formula & space group & case & functional & result & experiment \\
\hline
TlNdO$_{3}$ & R$\bar{3}$, #148 & - & HSE06+D3 & D$_{calc}$ 8.80 g cm⁻³; ΔE vs. competing phases 105 meV atom⁻¹ & - \\
Ga3OCl5 & P-1 & (001) surface & DFT (r2SCAN) & surface formation energy 0.04 J/m² & - \\
KMoO2 & R-3m & - & r2SCAN+U & D$_{calc}$ 5.03 g cm⁻³; ΔE vs. competing phases 5 meV atom⁻¹ & - \\
Ca2V2O7 & C2/m & - & hybrid DFT (HSE06) & calculated direct gap E$_{g}$^dir 4.94 eV & Ca2V2O7 (P-1): band gap = 2.67 eV (powder, UV-visible absorption edge) \\
MgGaAl$_{4}$ & Cmcm, #63 & - & optB86b-vdW & formation enthalpy 0.02 eV atom⁻¹ & - \\
BaPo & P63/mmc & (10-10) surface & r2SCAN+rVV10 & surface formation energy 0.47 J/m² & - \\
Al$_{2}$WSiON$_{4}$ & P6$_{3}$mc, #186 & - & Boltzmann equation in r2SCAN+rVV10 & wave-like tunneling fraction of the lattice thermal conductivity at room temperature from the Boltzmann transport equation with r2SCAN 0.07 %; r2SCAN+rVV10 anisotropy ratio (max/min) of the lattice thermal conductivity at room temperature 20.1; lattice thermal conductivity along the least conductive direction at room temperature (BTE, r2SCAN) 9.54 W/m·K; r2SCAN+vdW average phonon linewidth-to-frequency ratio at room temperature 0.2 %; orientation-averaged phonon thermal conductivity at room temperature from r²SCAN Boltzmann transport calculations 130.95 W/m·K & - \\
SnTe & P63mc & (20-21) surface & r2SCAN+rVV10 & surface formation energy 0.41 J/m² & - \\
C15 YFe2 & Fd-3m & - & DFT (r2SCAN) & net spin moment 1.23 Bohr magnetons per atom & saturation moment per atom = 1 μB (10 K, saturation magnetisation) \\
Be$_{2}$Ge$_{5}$N$_{8}$ & P2$_{1}$/m, #11 & (100) face & DFT (r2SCAN) & IP 5.78 eV & - \\
SiC & Pnnm & - & DFT (r2SCAN) & bulk modulus B$_{0}$ 222 GPa & SiC (phase not stated): bulk modulus = 227 GPa \\
Dy$_{2}$O$_{2}$S & P$\bar{3}$m1, #164 & - & DFT (r2SCAN) & bulk modulus B$_{0}$ 132 GPa & - \\
AlWSiON3 & P3m1 & - & DFT (r2SCAN) & D$_{calc}$ 6.51 g cm⁻³; ΔE vs. competing phases 32 meV atom⁻¹; atomization energy per atom 6.33 eV atom⁻¹ & - \\
Au2Bi3 & P63/mmc & (11-22) surface & r2SCAN+rVV10 & surface formation energy 0.63 J/m² & - \\
Zr2MnCo4SnSb2 & P3m1 & pair: Sb Sn & a learned potential, in random cells that it relaxed and DFT didn't & ordering energy from a machine-learning potential, with cells relaxed by the potential rather than by DFT 14 meV atom⁻¹ & - \\
SrMg$_{5}$Pd & Cmcm, #63 & spin-orbit: if heavy & DFT (r2SCAN) & r2SCAN resistivity of a square wire of width 8 nm at room temperature, including any spin-orbit correction 17.8 uOhm cm & - \\